DFT results

crystal  space group  system  functional  V/N [A^3/atom]  experiment
Ta3V2CN4  P-6m2  -  r2SCAN-L  10.2  -
Si2 Ta2 Ti1 Zr1  No. 107  -  r2SCAN  17.4  -
C2 N2 Nb3 V1  No. 25  -  r2SCAN  10.6  -
Al1 Li1 O4 Zn2  No. 121  -  LDA  10.5  -
Br4 I2 Nb1 O2 Ta1  No. 8  +1.6% uniaxial strain along [001]  r2SCAN+D3(BJ)  28.3  -
Au3 Mg1  No. 139  -  MACE-MPA-0 (machine-learned potential)  17.8  Au3 Mg1 (Cmcm): volume = 16.92 Å³/atom (diffraction)
pyrite-type MgO2  -  -3% biaxial strain in the (001) plane  HSE06  9.0  -
K2 Li2 Se4 Zr1  No. 12  -  PET-OMat-S (machine-learned potential)  24.9  -
Al1 Hf1 Na1 O4  No. 82  -  LDA  15.5  -
Cs1 Sb1 Te2  No. 160  -  PET-OMat-S (machine-learned potential)  40.7  -
As1 Ga3 Sb2  No. 156  at 6 GPa  r2SCAN  24.6  -
Ge1 N1 O2 Sc1  No. 74  -  MACE-MPA-0 (machine-learned potential)  10.3  -